DFT results

reidite (ZrSiO4) [I41/a], Be substituting for Si, 1 in 4 by B1WC => theoretical maximum bandgap in the neighbourhood of the Fermi energy 3.773 eV, theoretical energy gap between occupied and unoccupied states 1.269 eV, total spin magnetic moment of the cell 2 μ_B, largest local magnetic moment (spin contribution) 0.629 μ_B; vs expt.: undoped ZrSiO4 (I41/amd): band gap = 7.1 eV (estimate from synchrotron-excited luminescence spectra)
Al2NP [Pmc21], phosphorus-site carbon (CP), 25% C by DFT-LDA => theoretical maximum bandgap in the neighbourhood of the Fermi energy 0.431 eV, theoretical energy gap between occupied and unoccupied states 0.000 eV
MoWS2Se2 [Pmn21], tungsten-site chromium (CrW), 1 in 4 by HSE => theoretical maximum bandgap in the neighbourhood of the Fermi energy 1.199 eV, theoretical energy gap between occupied and unoccupied states 1.199 eV; vs expt.: MoWS2Se2 (alloy, P63/mmc): optical gap = 1.74 eV (nanostructure, UV-Vis absorbance)
sodium calcium aluminum phosphide Na3Ca3AlP4 [P63mc] by HSE => theoretical maximum bandgap in the neighbourhood of the Fermi energy 1.914 eV, theoretical energy gap between occupied and unoccupied states 1.914 eV